MACE-MPA-0 (machine-learned potential) predicts that Ti2P2O9 [P21/c] (-0.8% uniaxial strain along [010]) has a volume per atom of 16 Å^3/atom. In experiments on unstrained Ti2P2O9 (P-1), the volume is 14.88 Å³/atom (diffraction).
r2SCAN predicts that cubic TiMo3 intermetallic [No. 225] has an a of 6.297 Å, a density of 8.932 g/cm3 and a mean nearest-neighbour distance of 2.727 Å.